Simulation summary

compound & symmetry & case & functional & remark & result & experiment \\
\hline
TiCu$_{2}$Ag$_{2}$Te$_{4}$ & I$\bar{4}$2m & - & HSE06 & - & theoretical smallest direct gap 1.790 eV & - \\
Al$_{4}$N$_{3}$P & Cm & applied [010]–[100] shear of +0.75% & HSE06 & - & theoretical energy band gap 1.20 eV & - \\
RaS$_{2}$ & C2/c & - & optB86b-vdW & doubtful & orientationally averaged effective hole mass (harmonic average) 1.799 m0 & - \\
Ru2Al & P-3m1 & on the lattice of Cu2Al & PBEsol & - & net spin moment 0.29 Bohr magnetons per atom & - \\
Nb3Mo2Pd & P4/mmm & - & HSE06 & - & theoretical energy band gap 0.00 eV & - \\
LaSeS & Cm & - & HISS+SOC & - & theoretical energy band gap 2.56 eV & - \\
SrZnCdF6 & P312 & +1% biaxial strain in the (0001) plane & LDA & - & average volume per atom 14.5 A^3/atom & - \\
La$_{4}$S$_{2}$TeSeH$_{4}$ & C2/m & - & optPBE-vdW & - & effective mass of electrons 0.45 m0 & - \\
wurtzite boron monoarsenide & P6$_{3}$mc & -0.5% biaxial strain parallel to (10$\bar{1}$0) & BEEF-vdW & - & average volume per atom 13.9 A^3/atom & unstrained BAs (F-43m): volume 13.63 Å³/atom (diffraction) \\
Na$_{3}$ClF$_{2}$ & P$\bar{3}$m1 & - & HSE06 & - & theoretical energy band gap 5.36 eV & - \\
YGe$_{2}$TaO$_{8}$ & I$\bar{4}$m2 & - & PBEsol & - & lowest zone-center optical phonon frequency (negative if imaginary) 81.24 cm⁻¹; direction-averaged optical dielectric constant 4.521; isotropic average of the lattice thermal conductivity tensor at room temperature 9.129 W/m·K; in-plane (⊥ c) lattice thermal conductivity at room temperature 8.555 W/m·K; κ$_{L}$ along the c axis at room temperature 10.28 W/m·K; isotopically pure lattice thermal conductivity κ$_{pure}$ at room temperature, averaged over x, y and z 9.167 W/m·K & - \\
Sn$_{2}$RhRuBa$_{2}$ & P$\bar{4}$m2 & - & PBEsol & - & elastic stiffness coefficient c$_{33}$ 37.64 GPa; elastic stiffness coefficient c$_{44}$ 11.86 GPa; Poisson's ratio (Voigt–Reuss–Hill average) 0.265; longitudinal wave velocity of the polycrystalline aggregate 3.070 km s⁻¹; S-wave velocity of the polycrystalline material 1.736 km s⁻¹; Debye temperature (elastic) 189.6 K & - \\
Ba4SeTe3 & Pmmm & at 3 GPa & mTASK & - & theoretical smallest direct gap 3.212 eV & - \\
BeZn2Te3 & Cc & - & r2SCAN & - & direction-averaged optical dielectric constant 7.535; polarization-averaged long-wavelength refractive index 2.745 & - \\
ordered In$_{1.5}$Ga$_{0.5}$O$_{3}$ & R3 & - & r2SCAN & - & lowest zone-center optical phonon frequency (negative if imaginary) 131.6 cm⁻¹ & - \\
ordered ScSe$_{0.5}$S$_{0.5}$ & R$\bar{3}$m & - & HSE06 & - & elastic stiffness coefficient c$_{13}$ 64.23 GPa; elastic stiffness coefficient c$_{33}$ 165.4 GPa; elastic stiffness coefficient c$_{44}$ 71.52 GPa; Poisson's ratio (Voigt–Reuss–Hill average) 0.294; longitudinal wave velocity of the polycrystalline aggregate 5.995 km s⁻¹; S-wave velocity of the polycrystalline material 3.240 km s⁻¹ & - \\
HgCs$_{2}$Br & Cmcm & - & r2SCAN & - & heat of formation -1.16 eV atom⁻¹ & - \\
cadmoselite (cadmium(II) selenide) & - & - & SOGGA & - & average volume per atom 27.9 A^3/atom & volume 28.05 Å³/atom (diffraction) \\
LaKSi$_{2}$O$_{6}$ & Fm$\bar{3}$m & - & PBEsol+U & - & average volume per atom 9.8 A^3/atom & - \\
BaGa2 & I41/amd & - & r2SCAN & - & average volume per atom 28.6 A^3/atom & - \\
Mg2ZnN2 & C2/m & - & PBEsol & - & effective mass of electrons 0.17 m0 & - \\
Al$_{3}$Cu$_{2}$Pt & Cmmm & - & MACE-MPA-0 (machine-learned potential) & without LO-TO splitting & highest-frequency Γ mode without LO–TO splitting 314 cm⁻¹ & - \\
Zn$_{3}$Sc$_{6}$CdMg$_{2}$ & Cmmm & - & PBEsol & without LO-TO splitting & highest-frequency Γ mode without LO–TO splitting 263 cm⁻¹ & - \\
Ag2HgSnS2Se2 & Fmm2 & -1.2% biaxial strain in the (001) plane & BEEF-vdW & - & average volume per atom 27.9 A^3/atom & - \\
Au$_{5}$Y & P$\bar{6}$2m & - & revTPSS & doubtful: the average over energy may be far from the value at the Fermi level itself, and can even change the other way & electronic density of states near the Fermi level (within about 0.2 eV) 0.442 states/eV per atom & - \\
LiGaS2 & I-42d & - & PET-MAD-S 1.6 (machine-learned potential) & - & elastic stiffness coefficient c$_{44}$ 35.40 GPa; Poisson's ratio (Voigt–Reuss–Hill average) 0.283; longitudinal wave velocity of the polycrystalline aggregate 5.162 km s⁻¹; S-wave velocity of the polycrystalline material 2.838 km s⁻¹; Debye temperature (elastic) 347.0 K & - \\
ordered Sc$_{0.4}$Ga$_{0.2}$Al$_{0.4}$N & I$\bar{4}$m2 & - & PBEsol & without LO-TO splitting & highest-frequency Γ mode without LO–TO splitting 749 cm⁻¹ & - \\
ordered Sn$_{0.5}$Ge$_{0.5}$As & I$\bar{4}$2d & - & HISS & doubtful: it relaxed to a cell whose proportions differ from the given one's by over 8% & electronic density of states near the Fermi level (within about 0.2 eV) 0.096 states/eV per atom & - \\
IrLaCa$_{2}$Ba & P4/mmm & - & HSE06 & doubtful: it includes the strain energy of another functional's geometry & heat of formation -0.30 eV atom⁻¹ & - \\
K2NiF4-type calcium orthosilicate & - & - & r2SCAN+D4 & - & average volume per atom 10.5 A^3/atom & Ca2SiO4 (P21/c): volume 12.37 Å³/atom (diffraction) \\
ordered Pd$_{3}$AuZn$_{1.5}$Cd$_{0.5}$ & I4mm & - & SevenNet-0 (machine-learned potential) & doubtful: it relaxed to a cell whose proportions differ from the given one's by over 8% & lowest zone-center optical phonon frequency (negative if imaginary) 48.30 cm⁻¹ & - \\
B11 CuTi & - & applied [100]–[001] shear of +1.5% & PBEsol & - & electronic density of states near the Fermi level (within about 0.2 eV) 0.602 states/eV per atom; average electron speed at the Fermi level 3.910 10⁵ m/s; E$_{strained}$ − E$_{unstrained}$ 0.986 meV atom⁻¹; shear stress 1.482 GPa & - \\